Simulation summary

Crystal	Space group	Case	Functional	Remark	Average volume per atom [Å³/atom]	experiment
RuAl	I41/amd, #141	-	r²SCAN+SOC	-	14	RuAl (Pm-3m): volume 13.39 Å³/atom (diffraction)
TlCdRhCl6	P312, #149	-0.5% isotropic strain within the (10-10) plane	HISS+SOC	-	29	-
SO2	Pmc21	-	r²SCAN+D3(BJ)	-	14	SO2 (Aea2): volume 18.45 Å³/atom (143 K, diffraction)
alpha-quartz GeO2	P3121	-	PET-OMAD-S (machine-learned potential)	-	14	volume 13.53 Å³/atom (diffraction)
H3BOF4	P-1, #2	-	rVV10	doubtful: two programs disagree under rVV10	9	volume 9.84 Å³/atom (diffraction)
BaSrSn2Te4	P2/m, #10	-	r²SCAN+SOC	-	37	-
PbAl2S4	I422, #97	-	SG4	-	22	-
Cd2HgZn2S5	R3m, #160	-	Stillinger-Weber (force field)	-	23	-
Ag2Al7	P-31m	-	EAM (force field)	-	17	-
La2Co2AlSi	P4mm	-	PBEsol	-	20	-
CrN	I4/mmm, #139	-	SCAN+rVV10	-	9	CrN (Fm-3m): volume 8.92 Å³/atom (diffraction)
HgTe	P42/mnm	+1.5% biaxial strain in the (001) plane	SevenNet-0 (machine-learned potential)	-	40	unstrained HgTe (F-43m): volume 33.50 Å³/atom (diffraction)
CoNi5	P4/mmm, #123	-	r²SCAN-L	-	11	-
LuScAl4S8	C2/m, #12	-	PBEsol	-	19	-
GaAl2As3	C222	-	r2SCAN	-	23	-
Sr2HfS4	I4/mmm, #139	-	optPBE-vdW	-	26	-